Simulation summary

Experimentally, ZrC (Fm-3m) has a volume of 12.98 Å³/atom (298 K, diffraction). When B1 ZrC is calculated with MACE-MPA-0 (machine-learned potential), the cell volume per atom is 13.2 Å³/atom.